{"compound": "ZB InP", "method": "M08-SO", "calculated bandgap [eV]": 2.67, "observed": "band gap = 1.34 eV (298 K)"}
{"compound": "ZrCuGe", "space_group": "P4/nmm", "method": "LDA", "calculated bandgap [eV]": 0.00}
{"compound": "B3NP2", "space_group": "Imm2", "method": "LDA", "calculated bandgap [eV]": 0.70}
{"compound": "Sc3Se2S", "space_group": "#63", "method": "HSE06", "calculated bandgap [eV]": 0.00}
{"compound": "Mg2CdP2", "space_group": "P3m1", "method": "PBEsol", "calculated bandgap [eV]": 0.73}
{"compound": "TiVGe", "space_group": "#129", "method": "LDA", "calculated bandgap [eV]": 0.00}
{"compound": "BaYAgS3", "space_group": "#63", "method": "PBEsol", "calculated bandgap [eV]": 1.48}
{"compound": "Li2SrSnTe4", "space_group": "I-42m", "method": "HSE06", "calculated bandgap [eV]": 1.19}
{"compound": "scheelite-type BaWO4", "space_group": "I41/a", "system": "at 1.5 GPa", "method": "HSE06", "calculated bandgap [eV]": 6.34}
{"compound": "LaIn2BiS4", "space_group": "P2/m", "method": "r2SCAN+SOC", "remark": "doubtful: the gap is so narrow that the bands may be crossed or inverted", "calculated bandgap [eV]": 0.03}
{"compound": "ordered In0.75Al0.25As0.5P0.5", "space_group": "#42", "method": "HSE06", "calculated bandgap [eV]": 1.41}
{"compound": "ordered K2Si0.5Ge0.5P2", "space_group": "#23", "system": "-1% uniaxial strain along [001]", "method": "r²SCAN", "calculated bandgap [eV]": 1.32}
{"compound": "ScYN2", "space_group": "#10", "method": "r2SCAN+rVV10", "calculated bandgap [eV]": 0.44}
{"compound": "Hf2WN3", "space_group": "#71", "method": "PBEsol", "calculated bandgap [eV]": 0.00}
{"compound": "ordered CsYMg0.5Cd0.5Se3", "space_group": "#38", "system": "on the lattice of Cs2Y2MgZnSe6", "method": "r2SCAN0", "calculated bandgap [eV]": 4.25}
{"compound": "LaTaAs2", "space_group": "R-3m", "system": "on the lattice of LaHfAs2", "method": "PBEsol", "calculated bandgap [eV]": 0.00}
{"compound": "TaTiN2", "space_group": "#150", "method": "WC", "calculated bandgap [eV]": 0.00}
{"compound": "SrBi2O4", "space_group": "#12", "method": "MS-PBEl", "calculated bandgap [eV]": 2.81}
{"compound": "GaAl3N4", "space_group": "P-43m", "system": "+1.5% biaxial strain in the (111) plane", "method": "LDA", "calculated bandgap [eV]": 3.24, "observed": "Al0.75Ga0.25N (alloy, wurtzite, P63mc): band gap = 5.25 eV (film, 300 K, deep-UV photoluminescence)"}
{"compound": "Ti2MnVPt4", "space_group": "#65", "method": "HSE06", "calculated bandgap [eV]": 0.00}
{"compound": "Ba4BiAsO8", "space_group": "#65", "system": "+1.5% uniaxial strain along [100]", "method": "HSE06", "calculated bandgap [eV]": 2.58}
{"compound": "CaYPt2", "space_group": "#5", "method": "r²SCAN", "calculated bandgap [eV]": 0.00}
{"compound": "ZrAuZn4", "space_group": "#191", "system": "-0.8% biaxial strain in the (11-20) plane", "method": "HSE12s+SOC", "calculated bandgap [eV]": 0.00}
{"compound": "Nb3Ru2Mo", "space_group": "#38", "method": "HSE06", "calculated bandgap [eV]": 0.00}
{"compound": "K3As", "space_group": "#194", "system": "on the lattice of K3P", "method": "HSE06", "calculated bandgap [eV]": 0.79}
{"compound": "Ruddlesden-Popper Ba2ZrO4", "space_group": "I4/mmm", "method": "WC", "calculated bandgap [eV]": 3.06}
{"compound": "CsRbLi4Cl6", "space_group": "#12", "method": "DD-RSH-CAM", "calculated bandgap [eV]": 8.74}
{"compound": "SrCu4Ag", "space_group": "#216", "system": "on the lattice of SrPd4Ag", "method": "optB88-vdW", "calculated bandgap [eV]": 0.00}
{"compound": "MgTl2SiTe4", "space_group": "#121", "system": "+1.5% uniaxial strain along [100]", "method": "HSE06", "calculated bandgap [eV]": 1.16}
{"compound": "Ta3TiCo2", "space_group": "Fmm2", "method": "HSE06", "calculated bandgap [eV]": 0.00}
{"compound": "WSi2C3", "space_group": "#44", "system": "+1.5% uniaxial strain along [001], other dimensions held", "method": "BEEF-vdW", "calculated bandgap [eV]": 0.00}
{"compound": "Pb4CdS3Se2", "space_group": "#107", "system": "+2.25% biaxial strain in the (110) plane", "method": "WC", "calculated bandgap [eV]": 0.19}